Simulation summary

With WC, we obtain for the (1 0 0) face of GaAl2P3 [#44] (5.8-Å-thick slab) an ionization potential of 5.6 eV.

Calculations on the (1 1 0) face of LaOF [#216] (6.1-Å-thick slab) with LDA yield an ionization potential of 4.7 eV.

Calculations on a film, in (11-20) orientation, of GaSb (roughly 8 Å in thickness, outermost Sb sites occupied by P) with HSE06 yield an ionization potential of 5.6 eV.

Calculations on the (0 0 1) face of PbCl2-type BaCl2 (4.7-Å-thick slab) with PBE0@PBE yield an ionization potential of 9.2 eV.

With PBEsol, we obtain for a sheet of Bi4Sb2Te6S3 an ionization potential of 5.3 eV.

With r2SCAN+D3(BJ), we obtain for a sheet of SnGeSe4 [P2/m] (3 layers) an ionization potential of 6.0 eV.

Calculations on the (11-20) face of ZnSiN2 [#160] (4.6-Å-thick slab) with HSE06@PBE yield an ionization potential of 6.5 eV.

In the lab, SiO2 (amorphous) shows an ionisation energy of 9.4 eV. Calculations on the (0 1 0) face of SiO2 [#9] (13.2-Å-thick slab) with LDA yield an ionization potential of 6.9 eV.

With PBE, we obtain for the (0 0 1) face of scheelite-type KO4I (9.7-Å-thick slab) an ionization potential of 7.8 eV.

With PBEsol, we obtain for the (0 0 1) face of hydrophilite (CaCl2) (4.1-Å-thick slab) an ionization potential of 8.0 eV.

Experiment gives the (001) surface of TiO2 (P42/mnm) an ionisation energy of 7.36 eV (single crystal, (001) face, photoelectron spectroscopy). With PBEsol, we obtain for the (0 0 1) face of rutile (TiO2) (7.4-Å-thick slab) an ionization potential of 5.7 eV.

Calculations on the (0 0 1) face of ZnSeO4 [#13] (7.2-Å-thick slab) with HSE06@PBE (remark: doubtful: the cells may differ in a second way, such as a distortion that only some of them made, so their differences needn't come from the stated change) yield an ionization potential of 9.5 eV.

Calculations on the (11-20) face of rhombohedral Sb (6.6-Å-thick slab) with PBE yield an ionization potential of 4.7 eV.

Calculations on the (0 1 0) face of CaCdS2O8 [#38] (10.4-Å-thick slab) with vdW-DF2 yield an ionization potential of 7.8 eV.

As measured, ZnO (P63mc) has an ionisation energy of 7.82 eV (photoemission threshold). With LDA, we obtain for the (11-20) face of wurtzite ZnO (9.9-Å-thick slab) an ionization potential of 6.5 eV.

With r2SCAN+D3(BJ)-ATM, we obtain for a sheet of H2ZnO2 [P-3m1] (1 layer) an ionization potential of 4.0 eV.

Calculations on the (1 1 0) face of C [#227] (10.1 Å film with H-terminated surfaces) with PBE yield an ionization potential of 3.1 eV.

Calculations on the (010) surface of Cd3ZnSe4 [Cm] (6.3 Å film) with HSE06@PBE yield an ionization potential of 6.4 eV.

Calculations on the (0 1 0) face of M'-type YTaO4 (10.8-Å-thick slab) with BLYP yield an ionization potential of 7.2 eV.

Calculations on the (100) surface of Ga3P2As [I-4m2] (5.8 Å film) with HSE06@PBE yield an ionization potential of 5.6 eV.

With HSE06@PBE, we obtain for the (1 0 0) face of Ga2Al3P2As3 [#44] (8.0-Å-thick slab) an ionization potential of 5.8 eV.

Calculations on the (0 1 0) face of Pb2O3 [#14] (5.8-Å-thick slab) with HSE06@PBE yield an ionization potential of 6.5 eV.

With PBE, we obtain for the (11-20) face of CaTiO2Te [#156] (7.3-Å-thick slab) an ionization potential of 4.1 eV.

With optB86b-vdW, we obtain for a film, in (100) orientation, of Al3P2As (~8 Å slab cut parallel to {110} of the cubic parent structure, with N occupying the outermost As sites) an ionization potential of 5.4 eV.